{"formula": "HfZrNi2Sn2 intermetallic", "sg": "Pm", "case": "119Sn Mössbauer spectroscopy", "xc": "r2SCAN", "average isomer shift relative to CaSnO3 or SnO2 [mm/s]": 1.48}
{"formula": "BaLaIr intermetallic", "sg": "P-3m1", "xc": "r2SCAN+rVV10", "mean net atomic charge of Ba from Bader analysis [e]": 0.85, "mean net atomic charge of La from Bader analysis [e]": 1.20, "mean net atomic charge of Ir from Bader analysis [e]": -2.04}
{"formula": "Sc4PtZn3 intermetallic", "sg": "P4/mmm", "xc": "r2SCAN", "ΔE_f [eV per atom]": -0.65}
{"formula": "La5NiAg4", "sg": "P4/mmm", "xc": "r2SCAN", "bandwidth of hyperbolic dispersion [eV]": 0.00, "average interband contribution to Im(ε) in the 800–2500 nm range": 22}
{"formula": "Mg5Ga4Sn intermetallic", "sg": "P4/mmm", "xc": "r2SCAN", "real part of the dielectric constant at a wavelength of 633 nm": -22, "absorptive part ε_2 of the complex permittivity for 633 nm light": 18}
{"formula": "CaIn2S4 (calcium indium sulfide)", "sg": "Cccm", "lab value": "CaIn2S4 (Fd-3m): volume 22.33 Å³/atom (diffraction)", "xc": "r2SCAN", "mean atomic volume [Å3/atom]": 24.5}
{"formula": "beta-Al2Te3", "sg": "P21/c", "xc": "r2SCAN+rVV10", "compression modulus [GPa]": 18}
{"formula": "MgFe2Al9 intermetallic", "sg": "P6/mmm", "xc": "r2SCAN", "mean atomic volume [Å3/atom]": 16.0}